Simulation summary

orthorhombic CrCoP (Pnma), (001) slab, slab thickness = 13.1 Å | vdW-DF-C09 (remark: doubtful: it includes the strain energy of another functional's geometry) | surface energy 2.86 J/m2
monoclinic Ge2BiSb3Se8 (Pm) | r2SCAN+rVV10 | formation energy -0.26 eV/atom
monoclinic Zn2Ga2Al3 (C2/m) | r2SCAN | formation energy 0.07 eV/atom
cubic MnRuCoSn (F-43m) | PBEsol | elastic constant C12 170.4 GPa | elastic constant C44 110.2 GPa | largest spin moment on one atom 3.141 μB | Poisson's ratio (Hill average) 0.326 | longitudinal speed of sound in a polycrystal 5.571 km/s | transverse speed of sound in a polycrystal 2.832 km/s
monoclinic ZrTi2Nb6 (C2/m) | PBEsol | density of states within about 0.2 eV of the Fermi level 1.634 states/eV per atom | shear modulus (Hill average) 25.42 GPa | Young's modulus (Hill average) 72.18 GPa | Poisson's ratio (Hill average) 0.420 | longitudinal speed of sound in a polycrystal 4.872 km/s | transverse speed of sound in a polycrystal 1.811 km/s
Ti5VAu2 (P-4m2), neutral Au-on-V antisite, 32-atom cell, from the pure elements | SevenNet-l3i5 (machine-learned potential) | formation energy -0.73 eV
CsPS3 (Immm) | PET-MAD-S 1.6 (machine-learned potential) | volume 31.1 Å³/atom
tetragonal Zr2TiNi (P4/mmm) | LDA | density of states within about 0.4 eV of the Fermi level 1.103 states/eV per atom
rhombohedral CrI3 (R-3) | HSE06+D3(BJ) | calculated band gap 1.71 eV [measured: CrI3 (R-3): optical gap 1.5 eV (film, 1 layer, differential reflectance)]
rhombohedral Ba6Ni5O15 (R32), Lu atom occupying a Ba lattice site (8-fold site), on 1 of 6 sublattice sites | r2SCAN | net spin moment of the cell 5 μB | largest spin moment on one atom 1.846 μB
cubic CrIr3 (Pm-3m) | rMS-RPBEl | calculated band gap 0.00 eV
trigonal RbMnVBr6 (P312) | LDA | density of states within about 0.4 eV of the Fermi level 0.484 states/eV per atom | spin polarisation near the Fermi level 100 % | largest spin moment on one atom 4.511 μB
orthorhombic ordered PbSe0.6Te0.4 (Immm), (010) slab, slab thickness = 9.4 Å | HSE06 | ionization potential 4.70 eV
La3Y6In9BiTe17 (P1) | r2SCAN | lattice constant a 10.53 Å | lattice constant b 10.54 Å | lattice constant c 13.09 Å
monoclinic ZnMoO4 (P2/c), Pd atom occupying a Zn lattice site, on 1 of 4 sublattice sites | r2SCAN+D3(BJ)-ATM | net spin moment of the cell 2 μB | largest spin moment on one atom 1.239 μB
orthorhombic Ag4Pd2InSb (Immm) | r2SCAN | formation energy -0.11 eV/atom